DFT results

Ag4CuIn [Amm2], (010) surface, 8.8 Å film / DFT-r2SCAN / theoretical band gap: 0.00 eV
SnTiSe4 [P2/c] / HSE06+D3 / theoretical band gap: 0.74 eV
Ge2BiNbO6 [P1] / DFT-HSE06 / theoretical band gap: 2.95 eV
AlIn3Pd4 (1 1 0) surface [P4/mmm], 6.6-Å-thick slab / DFT-HSE06 / theoretical band gap: 0.00 eV
La2PdNiCu [P21/m], (010) surface, 8.3 Å film / DFT-HSE06 / theoretical band gap: 0.00 eV
ZnBe2Se3 (0 1 0) surface [Cc], 16.9-Å-thick slab / HSEsol / theoretical band gap: 3.28 eV
In2Mg6N (1 1 1) surface [Fm-3m], 20.4-Å-thick slab / vdW-DF3-opt1 / theoretical band gap: 0.00 eV
GaIn3P3Sb (0 1 0) surface [Amm2], 16.7-Å-thick slab / DFT-HSE06 / theoretical band gap: 0.77 eV
Tl2LaAcTeSe3 [Pm] / DFT (LDA) / theoretical band gap: 1.65 eV
AlNi2Nb (1 1 0) surface [P4/mmm], 5.9-Å-thick slab / HISS / theoretical band gap: 0.00 eV; vs measured: bulk AlNi2Nb (Fm-3m): band gap = 0 eV (a metal, no gap)
AlRh3 (1 0 0) surface [I4/mmm], 5.7-Å-thick slab / DFT-HSE06 / theoretical band gap: 0.00 eV
CdGaAsS [R3m], (11-20) surface, 4.0 Å film / DFT (LDA) / theoretical band gap: 2.30 eV
SrPtAuSn2, (100) film, about 9 Å thick (on the ordered crystal's own axes), with In for the outermost Sn / DFT-HSE06 / theoretical band gap: 0.00 eV
InB2P2As (11-20) surface [P3m1], 5.2-Å-thick slab / r2SCAN+SOC / theoretical band gap: 0.15 eV
Hg2Rb4O (0 1 0) surface [C2/m], 8.5-Å-thick slab / DFT-r2SCAN (remark: doubtful: the cells may differ in a second way, such as a distortion that only some of them made, so their differences needn't come from the stated change) / theoretical band gap: 0.16 eV
InSnSb [R3m] / DFT-HSE06 / theoretical band gap: 0.00 eV